Simulation summary

With DFT (LDA), we obtain for a two-dimensional crystal of monoclinic SnPtS₂Se₂ (C2/m, No. 12) (2 layers thick) a CBM depth below vacuum of 5.05 eV. Calculations on the (112̄0) face of rhombohedral Al₄PAs₂Sb (R3m, No. 160) (film 6.1 angstroms in thickness) with HSEsol (remark: doubtful: the step to a band edge, which was taken from another method's bands, may not hold here) yield a CBM depth below vacuum of 5.00 eV. With PBE+D4, we obtain for the (0001) face of quartz (silica) (P3₂21, No. 154) (film 9.1 angstroms in thickness) a CBM depth below vacuum of 4.45 eV. When SiO2 (amorphous) is measured, the electron affinity is 0.9 eV (298 K). With WC, we obtain for the (100) face of orthorhombic Si₅C (Imm2, No. 44) (film 3.5 angstroms in thickness) a CBM depth below vacuum of 4.24 eV. With DFT (PBE), we obtain for the (110) surface of AlN (F-43m) (9.3 Å film) a CBM depth below vacuum of 3.09 eV. As measured, AlN (phase not stated) has an electron affinity of 1.9 eV (clean surface, approximate). Calculations on a two-dimensional crystal of rhombohedral bismuth selenide (thickness 1 layer) with HSE06@PBE yield a CBM depth below vacuum of 4.82 eV. Calculations on the (112̄0) face of wurtzite magnesium telluride (P6₃mc, No. 186) (film 6.9 angstroms in thickness) with DFT (r2SCAN) yield a CBM depth below vacuum of 2.76 eV. With hybrid DFT (HSE06), we obtain for a (010) thin film of HZO (approximately 7 Å in thickness, {100}-oriented in the parent tetragonal frame, selenium in place of the outermost oxygen) (remark: doubtful: the step to a band edge, which was taken from another method's bands, may not hold here) a CBM depth below vacuum of 4.11 eV. With HSE06@PBE, we obtain for the (11-20) surface of HfSiC2 (R3m) (6.6 Å film) a CBM depth below vacuum of 2.59 eV. Calculations on the (010) face of monoclinic Cd₄SSeTe₂ (Cm, No. 8) (film 8.8 angstroms in thickness) with DFT (PBE) yield a CBM depth below vacuum of 4.02 eV. Calculations on a two-dimensional crystal of rhombohedral GeBiSbTe₄ (R3m, No. 160) (thickness 1 layer) with DFT (LDA) (remark: doubtful) yield a CBM depth below vacuum of 4.97 eV. Calculations on the (010) surface of ScGaAlN3 (Imm2) (8.7 Å film) with DFT (PBEsol) yield a CBM depth below vacuum of 2.67 eV. Calculations on a two-dimensional crystal of chromium silicon telluride with LAK yield a CBM depth below vacuum of 4.29 eV. With vdW-DF-cx, we obtain for a two-dimensional crystal of indium(I) iodide a CBM depth below vacuum of 2.82 eV. With DFT (PBE), we obtain for a (100) film of Mg3H2Cl4 (about 7 Å thick (on the ordered crystal's own axes), with F for the outermost Cl) a CBM depth below vacuum of 1.98 eV. With DFT (LDA), we obtain for the (112̄0) face of rhombohedral Cd₂Hg₂ZnTe₅ (R3m, No. 160) (film 4.6 angstroms in thickness) a CBM depth below vacuum of 3.71 eV. With DFT (PBEsol), we obtain for a two-dimensional crystal of Sb₂SeTe₂ a CBM depth below vacuum of 4.35 eV. Calculations on the (112̄0) face of trigonal Cd₂Zn₂S₃Te (P3m1, No. 156) (film 10.1 angstroms in thickness) with DFT (r2SCAN) yield a CBM depth below vacuum of 3.72 eV. With DFT (PBE), we obtain for the (001) face of monoclinic SnGeSi (C2/m, No. 12) (10.6 Å layer with hydrogen surface passivation) a CBM depth below vacuum of 3.96 eV. With PBE+D3(BJ), we obtain for the (11-20) surface of In3PAsSb (P3m1) (8.9 Å film) a CBM depth below vacuum of 4.04 eV. With DFT (PBEsol), we obtain for the (100) face of orthorhombic Al₃PSb₂ (Imm2, No. 44) (film 8.4 angstroms in thickness) a CBM depth below vacuum of 4.31 eV. Calculations on the (110) face of zinc blende boron phosphide (F4̄3m, No. 216) (film 20.9 angstroms in thickness) with DFT (PBE) yield a CBM depth below vacuum of 5.11 eV. With SCAN, we obtain for a sheet of InTe (P-6m2) (2 layers) a CBM depth below vacuum of 4.01 eV. With PBE+D3, we obtain for the (101̄0) face of hexagonal gallium nitride (film 11.2 angstroms in thickness) a CBM depth below vacuum of 4.02 eV. Measurements on it find an electron affinity of 4.06 eV ((10-10) face, scanning tunnelling spectroscopy in vacuum).